First-principles data

At the PBE level, SnSi4C5 (space group I-4m2) (+0.75% biaxial strain in the (001) plane) (remark: without LO-TO splitting) shows a highest Γ-point phonon frequency of 849 cm⁻¹. Experiment gives AgZn (Pm-3m) a C11 of 101.9 GPa (ultrasonic pulse-echo data of Matsuo 1980). According to optB88-vdW, β′-AgZn (space group Pm-3m, cubic) has an electronic DOS in a window of about ±0.2 eV centered on the Fermi energy of 0.254 states/eV per atom, an average Fermi velocity of 14.61 10⁵ m/s, a G_VRH of 19.18 GPa, a VRH Young's modulus of 53.62 GPa, an elastic constant C11 of 91.90 GPa and an elastic constant C12 of 85.04 GPa. At the PBE level, rhombohedral ordered CoGe0.25Si0.75 (space group R3, rhombohedral) (+1% axial strain in the [1-100] direction) shows a strain energy Es of 0.870 meV per atom and a uniaxial tensile stress (negative in compression) of 2.585 GPa. At the PBE level, La3NbO7 (space group Cmcm) (-4.5% uniaxial strain along [100]) (remark: doubtful) shows an effective mass of electrons of 1.28 mₑ. At the r2SCAN+D3(BJ)-ATM level, monoclinic ordered Ta0.25Nb0.75P (space group C2, monoclinic) (+1.5% biaxial strain parallel to (001)) shows a strain energy Es of 9.916 meV per atom and a mean in-plane normal stress in the tension-positive convention of 6.514 GPa. At the r2SCAN level, hexagonal hafnium (Hf) (space group P6/mmm, hexagonal) shows an electronic DOS in a window of about ±0.2 eV centered on the Fermi energy of 0.744 states/eV per atom. According to PET-OMat-S (machine-learned potential), tetragonal ZrSiSe4 (space group P-4m2, tetragonal) (at 2 gigapascals) has a volume per atom of 22.8 Å³ per atom. At the PBEsol level, Ba2SeS (space group P4/mmm) (+3.6% biaxial strain in the (001) plane) shows a lattice parameter a of 4.733 Å, a c-axis lattice parameter of 6.396 Å, a density of 4.470 g/cm³, an average nearest-neighbour interatomic distance of 3.198 Å, a shortest S nearest-neighbour distance of 3.198 Å and a longest S–neighbour distance in the first coordination sphere of 3.347 Å. At the revPBE level, Sr2TiRuO6 (space group P4/mmm) (remark: doubtful) shows a spin polarization ratio near the Fermi energy of 20.54 % and a largest single-site spin moment (m_max) of 0.334 μ_B. According to HSE06@PBE, monoclinic ordered Ge0.5Sn0.5O2 (space group P21/c, monoclinic) ((001) plane strained biaxially by +1.6%, remaining dimensions unchanged) has a calculated Eg (direct) of 2.143 eV. Experiment gives GaAs (F-43m) a volume of 22.59 Å³/atom (diffraction). According to PET-MAD-S 1.6 (machine-learned potential), NaCl-type gallium arsenide has a volume per atom of 18.9 Å³ per atom. According to rVV10, trigonal Mn2AsBr (space group P3m1, trigonal) has a net spin moment of 0.00 μ_B/atom. At the PBE+U level, rhombohedral Li5VNi4O10 (space group R-3m, rhombohedral) shows a largest single-site spin moment (m_max) of 1.710 μ_B. According to LDA, tetragonal ordered Ta0.5Nb0.5N (space group P4/mmm, tetragonal) has an average Fermi velocity of 8.594 10⁵ m/s. According to PBEsol, orthorhombic Ga3Sb2As (space group Imm2, orthorhombic) has a θD from elastic constants of 273.6 K. According to rigid-ion Morse (force field), Zn2SnSiO6 (space group P21/c) has a G_VRH of 98.83 GPa, a VRH Young's modulus of 254.0 GPa, a VRH Poisson's ratio of 0.285, a longitudinal sound speed in the polycrystalline material of 7.169 km s⁻¹, a polycrystalline transverse sound velocity of 3.931 km s⁻¹ and a θD from elastic constants of 611.8 K. According to r2SCAN, orthorhombic ordered GaP0.75As0.25 (space group Amm2, orthorhombic) has a low-frequency dielectric constant of 11.8. According to HSE06, an isolated sheet of ordered Zn0.75Cd0.25Br2 has a calculated E_gap of 4.73 eV. According to PBE, an isolated sheet of MoReSe4 (constrained to the MoReS4 lattice) has an average nearest-neighbour interatomic distance of 2.518 Å, a thickness t measured between outermost atomic centres of 3.684 Å and a ⟨dNN⟩ (Se site, 3-fold coordination) of 2.537 Å. At the PET-OMAD-S (machine-learned potential) level, rhombohedral ordered AlAs0.75Sb0.25 (space group R3m, rhombohedral) (+1% biaxial strain parallel to (0001)) shows a strain energy Es of 1.962 meV per atom and a mean in-plane normal stress in the tension-positive convention of 1.274 GPa. According to PBEsol, orthorhombic ordered Ga0.75Al0.25P0.5Sb0.5 (space group Amm2, orthorhombic) has a calculated Eg (direct) of 0.244 eV. At the SevenNet-l3i5 (machine-learned potential) level, orthorhombic ordered Sn0.125Si0.875 (space group Pmm2, orthorhombic) shows a G_VRH of 39.05 GPa, a VRH Young's modulus of 99.55 GPa, a VRH Poisson's ratio of 0.275, a theoretical Vickers hardness (Hv, empirical model) of 5.896 GPa, a longitudinal sound speed in the polycrystalline material of 6.508 km s⁻¹ and a polycrystalline transverse sound velocity of 3.627 km s⁻¹. According to PBEsol, rhombohedral Hf2ZrSiO8 (space group R3m, rhombohedral) has a formation enthalpy of -3.10 eV per atom. At the GLLB-SC level, hexagonal SnCd3Br8 (space group P-6m2, hexagonal) shows a directionally averaged hole effective mass (harmonic mean) of 1.874 mₑ.